DFT results

According to GGA-PBEsol, rhombohedral cadmium metastannate (R32) (remark: doubtful) has a low-frequency dielectric constant of 13.9.
According to SevenNet-l3i5 (machine-learned potential), a neutral native Zr interstitial ($\mathrm{Zr_{i}}$) in cubic zirconium (Fm$\bar{3}$m) (27 atoms per supercell, pure elements as reference) has a defect formation enthalpy ΔH$_{f}$ of 3.78 eV.
In experiments on BaS (cubic, Fm-3m), the electron affinity is 0.84 eV (800 K). At the GGA-PBE level, the B1 barium sulfide (110) surface (9.1-Å-thick slab) shows a CBM depth below vacuum of 1.73 eV.
At the GGA-PBEsol level, a Si dopant on a N site ($\mathrm{Si_{N}}$) (site 1 of 3) in rhombohedral ordered Sc$_{0.8}$In$_{0.2}$N (R$\bar{3}$m) (6.67% Si doping) shows a calculated maximum bandgap in the neighbourhood of the Fermi energy of 0.363 eV and a calculated highest occupied to lowest unoccupied eigenvalue gap of 0.000 eV.
At the PBE0@PBE level, neutral antisite Mo on the W sublattice ($\mathrm{Mo_{W}}$) in hexagonal ordered W$_{0.5}$Mo$_{0.5}$Te$_{2}$ (P$\bar{6}$m2) (calculated in a cell of 24 atoms) shows a calculated maximum bandgap in the neighbourhood of the Fermi energy of 1.794 eV and a calculated highest occupied to lowest unoccupied eigenvalue gap of 1.794 eV.
In the lab, TiN (Fm-3m) shows a work function of 3.74 eV. According to vdW-DF-C09, the rocksalt titanium nitride (001) surface (Fm$\bar{3}$m) (14.7-Å-thick slab) has a work function φ of 2.88 eV.
In experiments on NiO (R-3m), the ordered moment is 2 μB (rhombohedral, for Ni, neutron diffraction). At the vdW-DF-cx level, NiO (R-3m) shows a maximum local spin moment of 1.272 Bohr magnetons.
At the LDA level, a thin film exposing the (110) face of intermetallic TiFe (thickness ≈ 12 Å, Ru substituted for the outermost Fe) shows an electronic density of states near the Fermi level (within about 0.2 eV) of 0.649 states/eV per atom.
At the GGA-PBEsol level, a neutral Nb-site vacancy ($\mathrm{V_{Nb}}$) (site 1 of 2) in hexagonal chromium niobium sulfide CrNb$_{3}$S$_{6}$ (P6$_{3}$22) (calculated in a cell of 40 atoms) shows an electronic density of states near the Fermi level (within about 0.4 eV) of 0.274 states/eV per atom, a spin polarization near the Fermi level of 31.08 %, a total spin moment per cell of 10.19 Bohr magnetons and a maximum local spin moment of 2.446 Bohr magnetons.
At the TPSS level, the hexagonal cesium cadmium bromide (10$\bar{1}$0) surface (P6$_{3}$/mmc) (20.5-Å-thick slab) shows a VBM depth below vacuum of 5.92 eV.
According to rev-vdW-DF2, the tetragonal Si$_{2}$CGe (110) surface (I$\bar{4}$2d) (3.5-Å-thick slab) has a VBM depth below vacuum of 5.12 eV.
At the GGA-PBEsol level, tetragonal ordered SrHf$_{0.5}$Zr$_{0.5}$O$_{3}$ (I4/m) shows a mean atomic volume of 13.6 A^3/atom.
In the lab, ZnS (phase not stated) shows an electron affinity of 3.8 eV. At the GGA-PBEsol level, the (11-20) surface of 15R-ZnS (R3m) (3.8 Å film) shows a CBM depth below vacuum of 3.17 eV.
At the BLYP level, monoclinic ordered Mg$_{0.5}$Cd$_{0.5}$O (Pm) shows a calculated band-gap energy of 0.78 eV.
Measurements on Si (Fd-3m) find a band gap of 1.11 eV (cubic). At the GW (G0W0@PBE) level, diamond cubic silicon shows a calculated band-gap energy of 1.04 eV.
At the GGA-PBEsol level, the ilmenite-type zinc metatitanate (11$\bar{2}$0) surface (R$\bar{3}$) (5.1-Å-thick slab) shows an avg. NN distance r$_{NN}$ of 1.881 Å, a film thickness measured between the outermost atomic centers of 4.207 Å and a shortest nearest-neighbor distance of 1.790 Å.
At the GGA-PBEsol level, the tetragonal ordered Hf$_{0.5}$Ti$_{0.5}$N (110) surface (P4/mmm) (8.8-Å-thick slab) shows a work function φ of 2.38 eV.
According to GGA-PBE, the (100) surface of TaWMo (Fmm2) (6.3 Å film) has a surface energy γ of 3.73 J/m².
As measured, K2PdF6 (P-3m1) has a formation enthalpy of -2040 kJ/mol, or -2.349 eV per atom (at 298 K, by solution calorimetry). At the GGA-PBEsol level, K2PdF6 (Fm-3m) shows an enthalpy of formation of -2.11 eV atom⁻¹.
According to HSE06@PBE, a thin film exposing the (010) face of gallium aluminum nitride GaAl$_{2}$N$_{3}$ (approximately 14 Å thick, {110} in cubic notation) has a calculated direct gap E$_{g}$,dir of 3.840 eV.
According to GGA-PBEsol, CoCu3Sn4 (P-3m1) has an enthalpy of formation of -0.06 eV atom⁻¹.
At the r²SCAN+rVV10 level, the monoclinic AgGaSSe (010) surface (Cc) (12.3-Å-thick slab) shows a VBM depth below vacuum of 5.98 eV.
According to GGA-PBE, the monoclinic vanadium niobium oxide VNbO$_{4}$ (010) surface (P2$_{1}$/c) (4.7-Å-thick slab) has a VBM depth below vacuum of 5.04 eV.
According to LDA, Sb substituting for W (next to 4 S, 2 Te and 2 W) in W4S3Se2Te3 (Pm) (12.5% Sb) has a calculated highest occupied to lowest unoccupied eigenvalue gap of 0.000 eV.